Simulation summary

Q: What does r2SCAN+rVV10 give for K2SeBr6 [I4/mmm]?
A: The mean atomic volume is 30.9 Å³ per atom.
In experiments on K2SeBr6 (Fm-3m), the volume is 30.91 Å³/atom (diffraction).

Task: estimate the GGA-PBEsol result for a neutral vacant Al site in tetragonal AlInSb2 [P-4m2, tetragonal] (vs. pure elements, 32 atoms/cell).
Answer: formation energy E_f 2.38 eV

Q: What does GGA-PBE give for a neutral Cu interstitial in PtCuAl3 [P-3m1] (30-atom cell)?
A: The largest displacement magnitude among host-lattice atoms is 0.069 Å.

Task: estimate the GGA-PBE result for a neutral S vacancy (site 1 of 2) in a sheet of As2S3 (30-atom cell).
Answer: electron affinity χ 4.10 eV